compound & symmetry & case & functional & remark & result & lab value \\
\hline
copper beryllium oxide (Cu3Be2O5) & P4_2/mmc & - & r2SCAN+U & - & maximal altermagnetic spin-splitting energy 0.97 eV; mean altermagnetic band splitting 0.339 eV & - \\
zirconium titanium tantalum nitride (ZrTi3TaN5) & R3m & - & r2SCAN & - & elastic shear modulus 195 GPa; modulus of elasticity 479 GPa & - \\
silver aluminum oxide (AgAlO2) & P2/m & - & r2SCAN & - & mean atomic volume 14.6 Å^3/atom & AgAlO2 (P63/mmc): volume 11.09 Å³/atom (diffraction) \\
Sr2AsI & R-3m & - & HSE06 & - & calculated lowest direct bandgap 2.34 eV & - \\
Ba2Fe2O5 & P1 & (011) surface & r2SCAN & - & γ_surf 0.84 J/m2 & - \\
calcite-type ScBO3 & R-3c & - & r2SCAN & - & theoretical density 3.44 g/cm^3; energy relative to competing phases -24 meV atom⁻¹; cohesion energy 7.00 eV per atom & density 3.45 g/cm³ (calcite type) \\
yttrium manganese cobalt silicide (Y2MnCo2Si5) & C2/c & - & r2SCAN & - & mean atomic volume 14.9 Å^3/atom & - \\
Pd8AuAl2 intermetallic & C2/m & - & r2SCAN & - & B_0 171 GPa & - \\
RhSCl & P6_3mc & - & r2SCAN & - & theoretical density 4.61 g/cm^3; energy relative to competing phases 5 meV atom⁻¹; cohesion energy 4.00 eV per atom & - \\
WRh intermetallic & Pmma & - & r2SCAN & - & elastic shear modulus 153 GPa; modulus of elasticity 395 GPa & - \\
Sr7Sc2Hf4V2As2O17 & I4/mmm & - & r2SCAN & - & mean atomic volume 15.0 Å^3/atom & - \\
W4CrFePtCu & Pbcm & - & r2SCAN & the magnetic order is undecided & largest atomic magnetic moment 3.16 μB; magnetization 0.11 T; absolute DOS spin polarization at E_F 12 % & - \\
lanthanum beryllium arsenide (LaBeAs2) & P4/nmm & - & r2SCAN & - & mean atomic volume 20.3 Å^3/atom & - \\
manganese iron boride (MnFe7B4) & Amm2 & - & r2SCAN & - & largest atomic magnetic moment 2.64 μB; magnetization 2.00 T; absolute DOS spin polarization at E_F 33 %; energy by which FM order is favored over the best competing order 98 meV per magnetic atom & - \\
δ-TiH2 & Fm-3m & - & r2SCAN & - & mean atomic volume 7.1 Å^3/atom & volume 7.25 Å³/atom (diffraction) \\
scandium sulfide (Sc2S3) & Fddd & - & diffusion Monte Carlo on cohesion (with LDA's fixed nodes) & - & DMC cohesive energy 5.38 eV per atom & cohesive energy 5.71 eV per atom (heats of formation) \\
titanium iron arsenide (TiFeAs2) & P-3m1 & - & r2SCAN & - & largest atomic magnetic moment 2.85 μB; magnetization 0.00 T; absolute DOS spin polarization at E_F 0.00 %; energy by which FM order is favored over the best competing order -94 meV per magnetic atom & - \\
Zr5C4Sb(0001) slab & P6_3/mmc & - & PBEsol & - & γ_surf 1.54 J/m2 & - \\
Be(NO3)F & R3 & - & r2SCAN+rVV10 & - & E_f -1.50 eV per atom & - \\
VPd4Cu3 intermetallic & Im-3m & - & r2SCAN & - & theoretical density 10.19 g/cm^3; energy relative to competing phases 27 meV atom⁻¹; cohesion energy 4.26 eV per atom; D(E_F) 0.29 per eV per atom & - \\
SrNiAg intermetallic & P2_1/m & - & r2SCAN & the magnetic order is undecided & largest atomic magnetic moment 0.80 μB; magnetization 0.11 T; absolute DOS spin polarization at E_F 30 %; energy by which FM order is favored over the best competing order 0.0 meV per magnetic atom & - \\
LiCrO2 & Fd-3m & - & r2SCAN+U & - & largest atomic magnetic moment 2.41 μB; magnetization 0.00 T; energy by which FM order is favored over the best competing order -45 meV per magnetic atom & LiCrO2 (R-3m): ordered moment 2.68 μB (for Cr, give or take 0.13) \\
InZr2TiN5 & P21 & - & r2SCAN & - & E_f -1.30 eV per atom & - \\
Hf2Mn3Al intermetallic & R-3m & double counting: fixed, kelvin: 600 & r2SCAN+DMFT at 600 K with a fixed double counting & - & magnetic-ion PDOS normalized to the total DOS at the poorer DMFT gap edge (0 when the gap is absent or determined by a wide band) 0.00 % & - \\
KCrSe2 & R-3m & - & r2SCAN+rVV10 & the magnetic order is undecided & largest atomic magnetic moment 2.99 μB; magnetization 0.38 T; energy by which FM order is favored over the best competing order 0.0 meV per magnetic atom & saturation moment per atom 0.6825 μB (in a saturating field, 2 K, vibrating-sample magnetometry) \\
barium calcium titanium arsenide (BaCa3TiAs4) & P-43n & (1 1 0) surface & r2SCAN & - & γ_surf 1.12 J/m2 & - \\
LiSbO3 & Pnna & - & HSE06 & - & calculated lowest direct bandgap 4.28 eV & - \\
CsBePO3F2 & P2_13 & - & r2SCAN & - & calculated energy gap 6.41 eV & - \\
GeSbAsSe5 & C2 & - & r2SCAN+rVV10 & - & theoretical density 5.07 g/cm^3; energy relative to competing phases 17 meV atom⁻¹; cohesion energy 3.16 eV per atom & - \\
CaGeO4 & P-1 & - & r2SCAN & - & magnetization M 0.03 μ_B/atom & - \\
nickel scandium rhodium oxide (NiScRhO5) & P2_1/c & - & HSE06 & - & E_f -1.74 eV per atom & - \\
lutetium manganese silicide (LuMn4Si2) & P4_2/mnm & - & r2SCAN & - & E_f -0.45 eV per atom & - \\